According to r2SCAN meta-GGA, Zr$_{4}$CO (space group P2/m) has a magnetic moment of 0.12 μB per atom.
According to r2SCAN meta-GGA, CoNi14Ir (space group Amm2) has a magnetic moment of 0.81 μB per atom.
According to r2SCAN+rVV10, EuIn$_{2}$P$_{2}$ (space group P6$_{3}$/mmc) has a magnetic moment of 1.40 μB per atom. When it is measured, the net moment is 1.41 μB/atom (in a canted ferromagnet, from the saturation magnetisation, on a single crystal).
At the r2SCAN meta-GGA level, Cu4NiSi2S7 (space group P1) shows a magnetic moment of 0.00 μB per atom.
According to r2SCAN+rVV10, C20H22N2NiO10S2 (space group P-1) has a magnetic moment of 0.04 μB per atom.
According to r2SCAN meta-GGA, Ag$_{5}$Cl$_{5}$F$_{2}$ (space group C2/m) has a magnetic moment of 0.00 μB per atom.
At the r2SCAN meta-GGA level, SnV$_{4}$S$_{8}$ (space group F$\bar{4}$3m) shows a magnetic moment of 0.00 μB per atom.
At the r2SCAN meta-GGA level, V$_{2}$Ni$_{9}$As (space group P4/mmm) shows a magnetic moment of 0.15 μB per atom.
At the r2SCAN+U level, cobaltous sulfate (space group Pmn2$_{1}$) shows a magnetic moment of 0.00 μB per atom.
At the r2SCAN+rVV10 level, GdSc$_{2}$Se$_{4}$ (space group P2/m) shows a magnetic moment of 0.00 μB per atom.
According to r2SCAN meta-GGA, Cs$_{2}$LaCu$_{3}$F$_{12}$ (space group R$\bar{3}$m) has a magnetic moment of 0.22 μB per atom.
According to r2SCAN meta-GGA, Co$_{7}$Ge$_{3}$ (space group C2/m) has a magnetic moment of 1.00 μB per atom.
At the r2SCAN meta-GGA level, PdSb$_{2}$O$_{6}$ (space group P$\bar{3}$1m) shows a magnetic moment of 0.00 μB per atom.
According to r2SCAN+rVV10, KCdPuBr$_{6}$ (space group P$\bar{3}$1c) has a magnetic moment of 0.56 μB per atom.
According to r2SCAN meta-GGA, Ti$_{2}$MoS$_{4}$ (space group C2/m) has a magnetic moment of 0.00 μB per atom.
According to r2SCAN+U+rVV10, caledonite Pb$_{5}$Cu$_{2}$(CO$_{3}$)(SO$_{4}$)$_{3}$(OH)$_{6}$ has a magnetic moment of 0.00 μB per atom.